C2H6ON2 (P21/c): theory against experiment

### Volume
| source | value | notes |
|---|---|---|
| r²SCAN+rVV10 | 7.65 Å³/atom | calculated |
| experiment | 8.90 Å³/atom | 223 K, diffraction |